Calculated properties

Cd2BaP2 (P-3m1), +0.8% biaxial strain in the (0001) plane; DFT-PBE; lattice constant a: 4.487 Å; lattice constant c: 7.561 Å; density: 5.343 g/cm³; mean distance to the nearest neighbour: 2.820 Å; shortest distance from Ba to its first shell of neighbours: 3.274 Å; longest distance from Ba to its first shell of neighbours: 3.274 Å [lab value: unstrained Cd2BaP2 (P-3m1): a = 4.402 Å (powder, Guinier X-ray diffraction)]
Sn2ZnGeO4 (Cm), at 4 GPa; rev-vdW-DF2; theoretical band gap: 1.15 eV
Ga2In3Sb2As3 (R3m); DFT-PBEsol (remark: doubtful: it includes the strain energy of another functional's geometry); energy of formation: -0.13 eV per atom
Ta2CO (P-6m2); SevenNet-0 (machine-learned potential) (remark: without LO-TO splitting); top optical phonon: 468 cm⁻¹
hcp Re (P63/mmc), +3% biaxial strain in the (11-20) plane; DFT (r2SCAN); density of states within about 0.2 eV of the Fermi level: 0.796 states/eV per atom; energy relative to the unstrained cell: 55.33 meV/atom; mean in-plane stress, positive in tension: 19.16 GPa
KVSn3O8 (Cm); PBE+U; net moment: 0.15 μB per atom
PtZrS4, nanosheet; DFT-PBE; theoretical smallest direct gap: 1.049 eV
Ru3IrO8 (Cmmm); GFN1-xTB (tight binding) (remark: without LO-TO splitting); top optical phonon: 562 cm⁻¹
ScGe2SbTe5 (P3m1); DFT (LDA); volume: 28.1 Å³ per atom
B20 RuSi; MACE-MPA-0 (machine-learned potential) (remark: without LO-TO splitting); top optical phonon: 419 cm⁻¹
NbRuSr2O6 (I4/m), -3% uniaxial strain along [110]; DFT-PBEsol; density of states within about 0.2 eV of the Fermi level: 0.325 states/eV per atom; spin polarisation near the Fermi level: -73.86 %; largest spin moment on one atom: 0.747 μB; energy relative to the unstrained cell: 11.41 meV/atom; uniaxial stress, positive in tension: -10.02 GPa
Pb2CrReO6 (Fm-3m); SevenNet-l3i5 (machine-learned potential) (remark: without LO-TO splitting); top optical phonon: 693 cm⁻¹